Calculated properties

Compound & Symmetry & Case & Method & Result & measured \\
\hline
B-Ta2O5 & C2/c & - & r2SCAN+rVV10 & volume 11.8 A^3/atom & Ta2O5 (Pmmm): volume = 12.73 Å³/atom (diffraction) \\
bismuth vanadium oxide Bi$_2$VO$_4$ & #12 & - & r2SCAN+U+rVV10 & formation energy from the elements -1.71 eV atom⁻¹ & - \\
VB$_2$O$_4$ & #4 & double counting: following, bands: r2scan, kelvin: 600 & r2SCAN+DMFT at 600 K & magnetic-ion contribution to the states at the poorer edge of the DMFT gap (0 if there is no gap or a wide band sets it) 90 % & - \\
Mn2WO7 & P21/c & - & r2SCAN+U+rVV10 & volume 10.1 A^3/atom & - \\